Computed values

tetragonal SrGaP in #129 by MS-B86bl → atomic volume 28.1 Å^3/atom
trigonal Rb2AgRhH6 in #164, -3% (0001) biaxial strain by r2SCAN+D3(BJ)-ATM → lowest q = 0 optical phonon frequency ν_opt (minus sign if imaginary) 31.61 cm-1, one-third of the trace of the high-frequency dielectric tensor 3.589, direction-averaged n(0) 1.895, extraordinary minus ordinary refractive index 0.393
TaNb3BiN3 in Cm by r2SCAN+SOC → DOS near EF (about ±0.2 eV) 0.319 states/eV per atom
tetragonal ordered HgGe0.5Si0.5As2 in #82 by HSE06 → atomic volume 24.6 Å^3/atom
orthorhombic AgHg2InTe2Se2 in #42 by HSE06 → computed band gap 0.40 eV
monoclinic arsenic sulfoiodide in #11 by PBEsol+D3(BJ) → formation energy from the elements -0.45 eV/atom
orthorhombic GeGa2O4 in #40, +1% (010) biaxial strain by GFN1-xTB (tight binding) → E(ε) − E(0) 1.350 meV/atom, avg. in-plane stress (+ = tension) 1.376 GPa
LuSeCl in F-43m by HSE06 → computed band gap 3.09 eV
cubic TaIrSi in #216 by PBEsol → VRH shear modulus G 89.11 GPa, Young's modulus (Voigt–Reuss–Hill average) 236.6 GPa, stiffness matrix element C11 315.2 GPa, stiffness matrix element C12 185.8 GPa, stiffness matrix element C44 110.4 GPa
Pd2Tl3 in P-3m1, -0.8% biaxial strain in the (10-10) plane by r2SCAN → atomic volume 22.1 Å^3/atom
rhombohedral fluorine in #166, pressure: 4 GPa by rVV10 (remark: doubtful: two programs disagree under rVV10) → atomic volume 11.2 Å^3/atom
indium nitride, uniaxially strained by -2.4% along [11-20] by HSE06 → atomic volume 15.3 Å^3/atom [lab value: unstrained InN (P63mc): volume = 15.39 Å³/atom (diffraction)]
2H-WSe2 in P63/mmc, +3% shear strain between [11-20] and [0001] by DD-r2SCANH → computed band gap 1.51 eV [lab value: unstrained WSe2 (2H, P63/mmc): band gap = 1.2 eV (bulk, indirect)]
Rb2In2PbSn in P4mm, +3.6% shear strain between [001] and [110] by r2SCAN (remark: without LO-TO splitting) → highest phonon wavenumber at q = 0 (without LO–TO splitting) 137 cm-1
rhombohedral BaHfBi2 in #166, +2% (0001) biaxial strain by PET-OMat-S (machine-learned potential) → atomic volume 35.3 Å^3/atom
tetragonal Ti8Mo2CoNi in #139 by LDA (remark: doubtful: it includes the strain energy of another functional's geometry) → formation energy from the elements -0.16 eV/atom